First-principles data

MgO2 (space group Pa-3) was studied in a photodiode's simulation (drift-diffusion, with HSE06's gap and AMSET on r2SCAN's bands), where its bandwidth-efficiency product (BEP) equals 0.00 GHz and its QE (λ = 193 nm) equals 0.00 %. cubic perovskite UKO3 was studied in r2SCAN+U, where its site magnetic moment (max.) equals 0.93 μ_B, its magnetisation μ0M equals 0.00 T and its energy of the lowest non-ferromagnetic order relative to the ferromagnetic state equals -16 meV per magnetic atom. As measured, it has an ordered moment of 0.2 μB (for U, low-temperature neutron powder diffraction). Within r2SCAN+rVV10, tetragonal Hf3Te2 (space group #139) is found to have an ωp,a of 3.67 eV, a b-axis plasma frequency of 3.67 eV, an unscreened plasma frequency along c of 1.29 eV and a highest Drude plasma frequency along any direction of 3.67 eV. Within r2SCAN, tetragonal Ta2HfP (space group #82) is found to have a volume of 17.1 Å³/atom. Within r2SCAN, AgZn2InTe4 (space group I-42m) is found to have an electronic contribution to the dielectric constant from r2SCAN of 8.71. Within r2SCAN+rVV10, CIPS (CuInP2S6) (space group Cc) is found to have a ρ_calc of 3.41 g/cm^3, an E_hull (compound itself excluded from the hull) of 1 meV per atom and a cohesive energy of 3.69 eV/atom. NaGaTeO5 (space group C2/c) was studied in HSE06, on the structure from r2SCANh, of the electrons alone, at long wavelengths, where its index of refraction calculated with HSE06 equals 1.780 and its birefringence Δn calculated with HSE06 equals 0.050. Within PBEsol, hexagonal NbSmB4 (space group #191) is found to have a phonon contribution to the resistivity at T = 300 K along the best-conducting axis of 6.46 uOhm cm, a ρ_max/ρ_min over crystal directions of 1.99, an electron-phonon resistivity at 77 K in the Ziman approximation of 0.57 uOhm cm, a temperature coefficient of resistivity (TCR) due to electron-phonon scattering at 300 K of 0.493 % per K, a Drude scattering time τ at 300 K of 34.1 fs and a PBEsol plasma energy of 4.30 eV. orthorhombic VMg2O3 (space group #71) was studied in r2SCAN+U, where its volume equals 9.6 Å³/atom. Within r2SCAN, monoclinic Ga2Se5 (space group #15) (remark: or more) is found to have a largest principal effective mass of holes of 50 m₀. SrCaTl (space group Pnma) was studied in PBEsol, where its bulk modulus equals 26 GPa. Ti4BN3 (space group Cmcm) was studied in r2SCAN, where its bulk modulus equals 267 GPa. Within r2SCAN+rVV10, the (22-1) surface of Cd2ZnS3 (space group Cc) is found to have a surface energy of 0.76 J/m². Ca4Bi2O9 (space group P-3c1) was studied in r2SCAN+rVV10, where its highest principal lattice thermal conductivity (LTC) at 300 K from an r2SCAN phonon BTE calculation equals 6.45 W/m-K. the tetragonal Sn3Fe2CdCu6S12 (118) surface (space group #82) was studied in r2SCAN (remark: may be polar), where its surface energy equals 0.46 J/m². Within r2SCAN+rVV10, hexagonal PtLiGe (space group #194) is found to have a ρ_calc of 10.42 g/cm^3, an E_hull (compound itself excluded from the hull) of 18 meV per atom, a cohesive energy of 4.54 eV/atom and a DOS at EF of 0.30 per eV per atom. Within vdW-DF3-opt2, tetragonal Zr3Te2 (space group #139) is found to have a magnetic moment of 0.00 μB per atom. the orthorhombic Ga9Rh3Y2 (310) surface (space group #63) was studied in r2SCAN, where its surface energy equals 1.39 J/m². CaCd3O4 (space group Imm2) was studied in r2SCAN, where its magnetic moment equals 0.00 μB per atom. M'-YTaO4 (space group P2/c) was studied in r2SCAN, where its aa component of the lattice thermal conductivity tensor at 300 K (BTE with r2SCAN force constants) equals 7.12 W/m-K, its κph(300 K) parallel to b from the Peierls–Boltzmann equation at the r²SCAN level equals 4.72 W/m-K, its lattice thermal conductivity along [001] at 300 K obtained by solving the BTE with r2SCAN force constants equals 7.65 W/m-K, its phonon mean-free-path at a normalised accumulated thermal conductivity of 0.5 at 300 K (Peierls–Boltzmann equation, r²SCAN) equals 22.4 nm, its lattice contribution to the thermal conductivity at 300 K (directional average, single isotope per element, r2SCAN + BTE) equals 6.53 W/m-K and its fractional four-phonon contribution to the inverse lifetime of heat-carrying phonons at 300 K from Boltzmann transport theory at the r2SCAN level equals 4.3 %. β-SnB4O7 was studied in r2SCAN, where its aa component of the lattice thermal conductivity tensor at 300 K (BTE with r2SCAN force constants) equals 4.06 W/m-K, its κph(300 K) parallel to b from the Peierls–Boltzmann equation at the r²SCAN level equals 8.16 W/m-K, its lattice thermal conductivity along [001] at 300 K obtained by solving the BTE with r2SCAN force constants equals 8.00 W/m-K, its phonon mean-free-path at a normalised accumulated thermal conductivity of 0.5 at 300 K (Peierls–Boltzmann equation, r²SCAN) equals 7.1 nm, its lattice contribution to the thermal conductivity at 300 K (directional average, single isotope per element, r2SCAN + BTE) equals 7.01 W/m-K and its fractional four-phonon contribution to the inverse lifetime of heat-carrying phonons at 300 K from Boltzmann transport theory at the r2SCAN level equals 7.2 %. Within Meep, on r2SCAN with the gap of HSE06, monoclinic Ti6Sr2O13 (space group #12) is found to have a wire grid polarizer contrast ratio at 248 nm of 9.4 dB and a wire-grid polarizer transmittance at 248 nm of 71 %. Within Boltzmann equation in r2SCAN, orthorhombic Cu2SiSe2S (space group #36) is found to have a wave-like tunneling fraction of the lattice thermal conductivity at 300 K from the Boltzmann transport equation with r2SCAN of 2.58 %, a lattice thermal conductivity anisotropy ratio κ_max/κ_min at 300 K (BTE, r2SCAN) of 1.18, a worst-direction phonon thermal conductivity kph at 300 K (Boltzmann transport, r2SCAN) of 3.95 W/m-K, an average frequency-normalised phonon linewidth at 300 K (Boltzmann transport, r2SCAN) of 3.28 % and a directionally averaged lattice thermal conductivity κL at 300 K from the r2SCAN phonon BTE of 4.19 W/m-K. monoclinic Ru2Gd5O12 (space group #12) was studied in r2SCAN, where its theoretical direct band gap equals 1.20 eV. monoclinic Zn3P2O8 (space group #15) was studied in r2SCAN+rVV10, where its elastic shear modulus equals 32 GPa and its Young's modulus (Y) equals 79 GPa. rhombohedral YLaO3 (space group #161) was studied in r2SCAN, where its elastic shear modulus equals 57 GPa and its Young's modulus (Y) equals 149 GPa. monoclinic Hg2CsBr5 (space group #11) was studied in r2SCAN+rVV10 (remark: without LO-TO splitting), where its top zone-centre optical mode equals 247 cm⁻¹. The (001) surface of AuPb2Sn (space group I-42m) was studied in r2SCAN+rVV10, where its surface energy equals 0.56 J/m². Within DD-RSH-CAM with spin-orbit coupling, tetragonal SnIn2ZnP4 (space group #82) is found to have a theoretical electronic band gap of 1.50 eV. Within r2SCAN, tetragonal Ba6Ga2O10 (space group #87) (temperature: 300) is found to have a lattice thermal conductivity along [001] at 300 K obtained by solving the BTE with r2SCAN force constants of 1.73 W/m-K. Within r2SCANh, tetragonal Mo2Ba3O7 (space group #139) is found to have a site magnetic moment (max.) of 0.94 μ_B and a magnetisation μ0M of 0.00 T. Within r2SCANh, Pb2Ti3O8 (space group P21/m) is found to have a ΔHf of -2.68 eV/atom.